Compound & Symmetry & Case & Functional & Remark & Result & experiment \\
\hline
monoclinic Y$_{4}$InGaN$_{6}$ & P2/m & - & r2SCAN & doubtful & electron effective mass 0.40 m0 & - \\
trigonal In$_{7}$SnPb & P312 & - & PET-OMAD-S (machine-learned potential) & - & bulk modulus B 43 GPa & - \\
tetragonal BaMg$_{4}$GeSi$_{2}$ & P4/mmm & - & r2SCAN & - & DOS within ~0.2 eV of E$_{F}$ 0.115 states/eV per atom & - \\
monoclinic Ca$_{2}$Sn$_{3}$O$_{8}$ & C2/m & at 15 GPa & PET-OMAD-S (machine-learned potential) & - & volume 12 Å³ per atom & - \\
tialite (Al$_{2}$TiO$_{5}$) & - & +1.5% (100) biaxial strain & PBEsol & - & E$_{strained}$ − E$_{unstrained}$ 3.795 meV atom⁻¹; ⟨σ$_{∥}$⟩ (tension positive) 3.859 GPa & - \\
t-HfO$_{2}$ & - & +1.2% (100) biaxial strain & HSE06 & - & calculated direct band gap 6.392 eV; E$_{strained}$ − E$_{unstrained}$ 2.615 meV atom⁻¹; ⟨σ$_{∥}$⟩ (tension positive) 3.406 GPa & unstrained HfO2 (phase not stated): smallest direct gap = 5.9 eV \\
tetragonal MgYLa$_{2}$O & P4/mmm & - & HSE06 & - & DOS within ~0.2 eV of E$_{F}$ 0.721 states/eV per atom & - \\
Sc4TiO8 & C2/m & -1.5% biaxial strain in the (010) plane & DD-r2SCANH & - & calculated band gap 5.2 eV & - \\
tetragonal BaScSiF & P4/nmm & -0.75% (100) biaxial strain & PBEsol & without LO-TO splitting & ω$_{max}$(Γ) 313 cm⁻¹ & - \\
monoclinic LaAuSe$_{2}$ & C2/m & - & r2SCAN & - & avg. 1NN shell distance (Se site) 2.417 Å & - \\
tetragonal Fe$_{3}$Rh$_{4}$Ge & P4/mmm & at 8 GPa & LDA & - & DOS within ~0.2 eV of E$_{F}$ 1.037 states/eV per atom; degree of spin polarisation around E$_{F}$ -47.05 %; largest local spin magnetic moment μ$_{spin}$ 2.963 Bohr magnetons & - \\
orthorhombic GaAl$_{2}$B$_{2}$N$_{5}$ & Imm2 & at 8 GPa & LDA & - & calculated direct band gap 2.892 eV & - \\
orthorhombic AgCuO$_{2}$ & Pmmm & - & PBEsol & - & bulk modulus B 132 GPa & AgCuO2 (C2/m): bulk modulus = 118.2 GPa (high-pressure X-ray powder diffraction to 36 GPa) \\
In4AsP3 & Pm-3m & +2% uniaxial strain along [110] & HSE06 & - & calculated band gap 0.0 eV & - \\
rhombohedral LiYSSe & R3m & - & PBEsol & - & static ε$_{r}$ 18 & - \\
rhombohedral Ca$_{2}$Co$_{3}$Zn & R-3m & - & PBEsol & - & net magnetic moment μ 0.5 μB per atom & - \\
Mg6SnPbNF & F-43m & - & SevenNet-0 (machine-learned potential) & - & volume 18 Å³ per atom & - \\
rhombohedral InGa$_{6}$P$_{7}$ & R3m & at 4 GPa & PBEsol & doubtful & direction-averaged optical dielectric constant 10.49; orientationally averaged refractive index in the long-wavelength limit 3.239 & - \\
trigonal Ti$_{6}$O & P-31m & -2% (11-20) biaxial strain & PBEsol & without LO-TO splitting & ω$_{max}$(Γ) 545 cm⁻¹ & - \\
monoclinic In$_{2}$PbBr$_{2}$I$_{2}$ & C2/m & - & r2SCAN & - & orientationally averaged effective hole mass (harmonic average) 0.639 m0; G$_{Hill}$ 5.52 GPa; polycrystalline Young's modulus (Hill) 14.72 GPa; Poisson's ratio (Voigt–Reuss–Hill average) 0.334; aggregate compressional wave velocity V$_{P}$ 2.070 km/s & - \\
trigonal Ga$_{2}$AlAs$_{3}$ & P3m1 & +1.2% (0001) biaxial strain & PET-OMat-S (machine-learned potential) & - & E$_{strained}$ − E$_{unstrained}$ 3.111 meV atom⁻¹; ⟨σ$_{∥}$⟩ (tension positive) 1.717 GPa & - \\
rhombohedral Ga$_{3}$Al$_{4}$P$_{6}$As & R3m & - & HSEsol+SOC & - & calculated band gap 1.6 eV & - \\
Ti2Ge5C7 & R3m & - & r2SCAN & - & heat of formation 0.2 eV/atom & - \\
In2AlBi3 & Cm & - & r2SCAN & without LO-TO splitting & ω$_{max}$(Γ) 195 cm⁻¹ & - \\